Calculated properties

KF7 in I-43m by r²SCAN → volume 15.5 Å³ per atom
Pb2IBr2Cl in Pmn21 by r²SCAN+rVV10 → volume 30.6 Å³ per atom
SrNiSn2 in Cmcm by GGA-PBEsol → resistivity at 300 K 26.0 μΩ cm
BaUO2Br6 in P1 by GGA-PBEsol → volume 32.4 Å³ per atom
Lu7Y2Pd5Cu2 in P4mm by r²SCAN → energy of formation -0.63 eV per atom
V3MoP4 in P-6m2 by r²SCAN → energy of formation -0.84 eV per atom
NaOH·H2O in Cc by r²SCAN → electronic permittivity 2.15, lowest optical vibration at Γ 128 cm⁻¹, highest vibration at Γ, with the longitudinal shift 3762 cm⁻¹, mean frequency of the polar vibrations 234 cm⁻¹
SrMgH4 in Cmc21 by HSE → theoretical band gap 3.70 eV
SnSe2 in P42/nmc by HSE → theoretical least direct gap 1.14 eV [measured: SnSe2 (P-3m1): smallest direct gap = 1.62 eV (optical measurement)]
LaNi2Si in R-3m by r²SCAN → highest vibration at Γ, without the longitudinal shift 372 cm⁻¹, lowest optical vibration 86 cm⁻¹, frequency of La in step with its own copies 79 cm⁻¹
ScHfN2 in P4/mmm by r²SCAN → net moment 0.00 μB per atom
TiReTc2 in Fm-3m by r²SCAN with the coupling to phonons → Sommerfeld coefficient γ in r2SCAN 11.54 mJ/(mol K²)
Bi2SnI2 in R-3m by HSE → theoretical band gap 0.11 eV
Na2NiP in P63/mmc by r²SCAN → volume 23.8 Å³ per atom
YZnGaO4 in R3m by r²SCAN → density 5.56 g/cm³, energy above competing phases 57 meV/atom, cohesive energy 5.40 eV/atom
LaAu2Al2 in I4/mmm, element: Au by PBEsol, harmonic → root-mean-square displacement of Au along one axis at 298 K by PBEsol 0.092 Å
MoO3 in Cmcm by r²SCAN+rVV10 (remark: without LO-TO splitting) → top optical phonon 968 cm⁻¹ [measured: MoO3 (α, orthorhombic, Pnma): highest zone-centre phonon = 995 cm⁻¹ (powder, Raman-active modes only, Raman scattering)]
MgCdSn2P4 in P2221 by r²SCAN with independent particles and r²SCAN's gap, where absorption reaches 1 per μm → photon energy at which absorption reaches 1 per μm 1.39 eV
LaCuSi in P63/mmc by PBEsol, quasi-harmonic to first order → mean linear thermal expansion at 300 K by PBEsol 9.9 10⁻⁶/K, mean linear thermal expansion from 300 to 1000 K by PBEsol 10.6 10⁻⁶/K, mean Grüneisen parameter at 300 K by PBEsol 1.34, thermal pressure coefficient at 300 K by PBEsol 2.56 MPa/K
IO2F in Cc by r²SCAN → net moment 0.00 μB per atom
KTlO in R3m by r²SCAN+rVV10 → volume 21.7 Å³ per atom [measured: KTlO (C2/m): volume = 23.41 Å³/atom (diffraction)]
Ti2TaSb in Fm-3m by r²SCAN → net moment 0.00 μB per atom
MgPdAl in Pnma, pH: 7 by a Pourbaix diagram (r²SCAN, with tabulated energies of ions and oxides) → driving force to decompose in water at pH 7 and 1.23 V 4.65 eV per atom, share of its atoms other than O and H that dissolve or leave as gas at pH 7 and 1.23 V 33 %, volume of the solids with oxygen that it turns into at pH 7 and 1.23 V, over its own 1.4
Li9Y in P4/nmm by r²SCAN (remark: the magnetic order is undecided) → net moment 0.06 μB per atom